DFT results

With r²SCAN, we obtain for Cu2ZrTe3 [C2/m] an E_form of -0.61 eV atom⁻¹. Calculations on Fr2HCl [R-3m, No. 166] with HSE06 yield an E_form of -1.05 eV atom⁻¹. Calculations on Hf5Te6Se2 [C2/m, No. 12] with PBEsol yield an E_form of -0.92 eV atom⁻¹. With BLYP, we obtain for Ti5CrN6 [C2/m] (remark: not the ground state; doubtful: it includes the strain energy of another functional's geometry) an E_form of -1.65 eV atom⁻¹. With PBEsol, we obtain for CoNi5 [Cmmm] an E_form of 0.00 eV atom⁻¹. Calculations on Sc3Co2RhPt6 [C2/m, No. 12] with HSE06 (remark: doubtful) yield an E_form of -1.11 eV atom⁻¹. With r2SCAN+rVV10, we obtain for CGe3 [Pmmn, No. 59] (remark: doubtful: it includes the strain energy of another functional's geometry) an E_form of 0.41 eV atom⁻¹. With optB88-vdW, we obtain for In4AgAu7Bi2Sb2 [Cm, No. 8] (remark: doubtful: it includes the strain energy of another functional's geometry) an E_form of -0.02 eV atom⁻¹. With r²SCAN, we obtain for Fe5Pt3PdNi [P4mm] an E_form of -0.23 eV atom⁻¹. Calculations on BaBi2O6 [P-31m] with LDA (remark: doubtful: it includes the strain energy of another functional's geometry) yield an E_form of -1.69 eV atom⁻¹. Calculations on Sc2As [P4/nmm, No. 129] with OFR2 (remark: doubtful: it includes the strain energy of another functional's geometry) yield an E_form of -1.04 eV atom⁻¹. With PBEsol, we obtain for rhombohedral perovskite KNbO3 an E_form of -2.65 eV atom⁻¹. Measurements on KNbO3 (orthorhombic perovskite, Amm2) find a formation enthalpy of -1336 kJ/mol (powder, 298 K, oxide melt solution calorimetry with thermochemical cycle).